When Sb2SSeTe (R3m) (+1.5% biaxial strain in the (0001) plane) is calculated with GLLB-SC, the CBM effective mass is 0.26 m₀.

When BaAg₂HfTe₄ (barium silver hafnium telluride) (Cmm2) (4 GPa) is calculated with GGA-PBE, the computed bandgap energy is 0.78 eV.

When Cu2S (P43212) is measured, the volume is 15.02 Å³/atom (diffraction). We ran LDA on Cu₂S (copper sulfide) (Pn3̄m) and found that its volume is 18.7 A^3/atom.

Experiment gives unstrained YbMn2Sb2 (trigonal CaAl2Si2-type, P-3m1) an ordered moment of 3.6 μB (for Mn, neutron diffraction). We ran GGA-PBEsol on YbMn2Sb2 (P-3m1) (-2% biaxial strain in the (0001) plane) (remark: 4f moments left out) and found that its largest atomic spin magnetic moment is 3.562 μB, its strain energy E_s is 4.830 meV/atom and its mean in-plane normal stress in the tension-positive convention is -1.453 GPa.

When ordered Mg₀.₅Hg₀.₅Se₀.₂₅Te₀.₇₅ (Pmm2) (same cell size and shape as Cd₂Hg₂SeTe₃) is calculated with PBE0, the computed smallest valence-to-conduction band gap at the same k-point is 1.732 eV.

When HfMoN2 (P-6) is calculated with r²SCAN, the density of states N(E) averaged over approximately E_F ± 0.4 eV is 0.186 states/eV per atom.

We ran GGA-PBE on hexagonal K₃Sb (4 GPa) (remark: doubtful) and found that its orientationally averaged effective hole mass (harmonic average) is 1.234 m₀.

We ran SCAN on ordered BiIn₀.₅Ga₀.₅O₃ (P6̄m2) (6 GPa) and found that its CBM effective mass is 0.38 m₀.